Sc2F3Cl3 in P-6m2 by DFT-PBEsol (remark: doubtful) → hole effective mass (harmonic mean over directions) 2.199 m0
YInAl2N4 in Pmm2 by revPBE → calculated band-gap energy 1.34 eV
InGaS2, sheet by HSEsol → calculated band-gap energy 3.02 eV
CaF2-type CoSi2 by DFT-PBE → density of states within about 0.2 eV of the Fermi energy 0.353 states/eV per atom, Fermi velocity averaged over the Fermi surface 7.351 10⁵ m/s, polycrystalline shear modulus in the Voigt-Reuss-Hill approximation 65.00 GPa, VRH-averaged elastic modulus E 174.0 GPa, elastic constant C11 236.9 GPa, elastic constant C12 150.6 GPa; vs measured: Young's modulus = 160 GPa, C11 = 225 GPa (single crystal, 298 K, ultrasonic), C12 = 138 GPa (single crystal, 298 K, ultrasonic)
NaZnHBr2 in Pmmm, at 5 GPa by HSE06@PBE → calculated direct band gap 3.504 eV
MgCd2HgTe4 in Cm by PBE+D3(BJ) → calculated band-gap energy 0.75 eV
VSeTe, sheet by hybrid DFT (HSE06) → highest spin magnetic moment among all atomic sites 1.376 μB
Co4NiSi10 in C2/m, +0.8% uniaxial strain along [001] by DFT-PBE → V/N 12.9 Å³/atom
FeCo3 in Pmm2, -2% biaxial strain in the (010) plane by EAM (force field) → V/N 10.9 Å³/atom
TiTa2WCo8 in P3m1 by DFT-PBEsol → density of states within about 0.4 eV of the Fermi energy 1.444 states/eV per atom, spin polarization near EF -5.01 %, highest spin magnetic moment among all atomic sites 0.365 μB
WS2 in P63/mmc, +1.5% biaxial strain in the (0001) plane by PBE+D3(BJ) → elastic strain energy 7.184 meV per atom, direction-averaged in-plane stress σip (positive for tension) 4.290 GPa
orthorhombic ZnGeN2 in Pna21, -2.4% biaxial strain in the (001) plane by DFT-PBE (remark: doubtful) → elastic strain energy 16.68 meV per atom
W4BO in I-4m2 by PET-MAD-S 1.6 (machine-learned potential) → elastic constant C44 62.04 GPa
BaSnN2C2S2Cl2 in Pm by LAK → calculated band-gap energy 3.03 eV
NiAg3 in Cmmm by EAM (force field) → polycrystalline shear modulus in the Voigt-Reuss-Hill approximation 40.51 GPa, VRH-averaged elastic modulus E 109.0 GPa, ν_VRH 0.345, longitudinal sound velocity vl (polycrystalline) 4.138 km s⁻¹, transverse sound velocity vt of the polycrystalline aggregate 2.012 km s⁻¹, Debye characteristic temperature from elastic data 267.9 K
CuInO2 in P4mm, at 12 GPa by DFT-PBEsol → V/N 10.9 Å³/atom; vs measured: CuInO2 (R-3m) at ambient pressure: volume = 13.60 Å³/atom (diffraction)
Al3Sb2As in P3m1 by DFT (LDA) → frequency of the lowest Γ-point optical mode (negative values denote imaginary frequencies) 48.22 1/cm
ZnGa2Se4 in Ama2, -0.5% biaxial strain in the (001) plane by DFT-PBEsol → lattice parameter a 7.742 Å, unit cell dimension b 7.731 Å, cell length c 10.95 Å, density ρ 5.279 g/cm3, average nearest-neighbour interatomic distance 2.403 Å, shortest center-to-vertex distance in the Se coordination polyhedron 2.366 Å; vs measured: unstrained ZnGa2Se4 (phase not stated): density = 5.21 g/cm³ (structure assignment uncertain)
Cd2ZnS2Se in P3m1 by PBE+D3(BJ) → formation energy -0.66 eV per atom
LiGaO2 in P4/mmm, -1.6% uniaxial strain along [001] by LAK → calculated band-gap energy 2.29 eV; vs measured: unstrained LiGaO2 (orthorhombic, Pna21): band gap = 5.6 eV
double perovskite LiSr2ReO6 in Fm-3m by r²SCAN+SOC (remark: doubtful) → hole effective mass (harmonic mean over directions) 1.687 m0
NiCu2Al5 in Pmm2 by EAM (force field) (remark: doubtful: it relaxed to a cell whose proportions differ from the given one's by over 8%; without LO-TO splitting) → top zone-centre optical mode 292 1/cm
GeSb2S4 in I-4m2 by DFT (LDA) → V/N 22.1 Å³/atom
Ni6TlAlN2 in P4/mmm by DFT (r2SCAN) → V/N 11.0 Å³/atom
cubic KCdF3 in Pm-3m, at 3 GPa by DFT (r2SCAN) → calculated band-gap energy 3.85 eV
ScCdInO4 in R3m, at 7.5 GPa by DFT-PBEsol → hole effective mass (harmonic mean over directions) 1.977 m0
PtPd2NiGe4 in Pm, -0.5% uniaxial strain along [100] by DFT-PBE → lattice parameter a 5.656 Å, unit cell dimension b 3.644 Å, cell length c 6.201 Å, density ρ 9.836 g/cm3, average nearest-neighbour interatomic distance 2.468 Å, shortest center-to-vertex distance in the Pt coordination polyhedron 2.487 Å
MnNiCl4 in Cmmm, +1.5% shear strain between [001] and [010] by DFT-PBE → highest spin magnetic moment among all atomic sites 4.175 μB, elastic strain energy 0.336 meV per atom, shear stress component 0.345 GPa
2H-SiC in P63mc by SCAN (remark: doubtful: it includes the strain energy of another functional's geometry) → formation energy -0.33 eV per atom; vs measured: SiC (3C, F-43m): formation enthalpy = -64 kJ/mol
Co2WMoO8 in P2 by DFT-PBE → highest spin magnetic moment among all atomic sites 2.553 μB
Cs2Zn3ZrF12 in R-3m by DFT-PBE (remark: doubtful) → hole effective mass (harmonic mean over directions) 1.438 m0
LiAgP2S6 in C2 by PW91 (remark: doubtful) → hole effective mass (harmonic mean over directions) 1.008 m0